DFT results

According to PBEsol, Ta₂Co (I4/mcm) has an atomic volume of 15.1 Å³ per atom. Experimentally, it has a volume of 15.49 Å³/atom (diffraction).

At the PBEsol level, Sr₂PtSe (R3̄m) shows an atomic volume of 28.7 Å³ per atom.

According to PBEsol, RuB (P-6m2) has an atomic volume of 9.9 Å³ per atom.

According to HSE06, ScIr2AuB2 (Cmmm) has an atomic volume of 13.5 Å³ per atom.